PbHfO3 (Pbam): calculated and measured properties

Volume: experiment: 13.97 Å³/atom (diffraction) | calculated: HSE06 14.15 Å³/atom; PBEsol 13.92 Å³/atom; PBE0 14.14 Å³/atom; r2SCAN 14.1 Å³/atom; BEEF-vdW 14.53 Å³/atom; LDA 13.52 Å³/atom; vdW-DF3-opt2 14.08 Å³/atom; optB88-vdW 14.23 Å³/atom; PBE 14.31 Å³/atom; r²SCAN, at 300 K with vibrations 14.2 Å³/atom; r²SCANh 14.04 Å³/atom; vdW-DF2 15.06 Å³/atom; revPBE 14.78 Å³/atom; revPBE+D3 14.16 Å³/atom
Bulk modulus: experiment: 142 GPa (orthorhombic perovskite) | calculated: AM05 130 GPa; PBE0 129 GPa; LDA 147 GPa; PBEsol 134 GPa; rVV10 132 GPa; PBE 118 GPa; HSE06+D3 145 GPa; r²SCAN, Reuss's bound at 300 K 128 GPa; LAK 134 GPa; revTPSS 136 GPa; HSE06 128 GPa; r2SCAN 135 GPa; HSEsol 142 GPa; vdW-DF-cx 140 GPa
Static dielectric constant: experiment: 120 (powder, dielectric measurement at room temperature); 390 (300 K, at 100 kHz); 90 (powder) | calculated: RPBE 139; r²SCANh 93.8; BLYP 123; PBE 106; revPBE+D3 92.9; HSE06 100; PBEsol 88.9; revPBE 126; r²SCAN0 94.3; r²SCAN+rVV10 86; r2SCAN 82.6; PBE0 98.6; HSEsol 87.6; LDA 82.2